C4H12AuN (P4/nmm): theory against experiment

### Volume
| source | value | notes |
|---|---|---|
| r2SCAN+rVV10 | 8.34 Å³/atom | calculated |
| expt. | 8.71 Å³/atom | 93 K, diffraction |